{"formula": "MgZn3O4", "sg": "Pm, no. 6", "case": "neutral oxygen monovacancy (VO) (site 4 of 4), 32-atom cell", "xc": "PBE0@PBE", "calculated largest eigenvalue gap in the neighborhood of the Fermi level [eV]": 3.820, "calculated energy gap between occupied and unoccupied states [eV]": 3.820, "observed": "MgZn3O4 (alloy, P63mc): band gap = 3.83 eV (film, optical absorption)"}
{"formula": "zinc-blende GaBi", "sg": "F-43m", "case": "(110) surface, 4.5 Å film", "xc": "GGA-PBEsol", "average nearest-neighbour interatomic distance [angstrom]": 2.705, "film thickness (nucleus to nucleus) [angstrom]": 2.869, "shortest nearest-neighbor distance [angstrom]": 2.705}
{"formula": "Rb2Bi2Al2O7", "sg": "P-3m1, no. 164", "xc": "SevenNet-0 (machine-learned potential)", "C44 [GPa]": 5.22, "highest Gamma-point phonon wavenumber of the calculated cell [cm⁻¹]": 869.5, "Poisson's ratio from the Hill-averaged bulk and shear moduli": 0.336}
{"formula": "Sn4SSe7", "sg": "Pm", "xc": "r2SCAN+D3(BJ)-ATM", "ΔHf [eV atom⁻¹]": -0.45}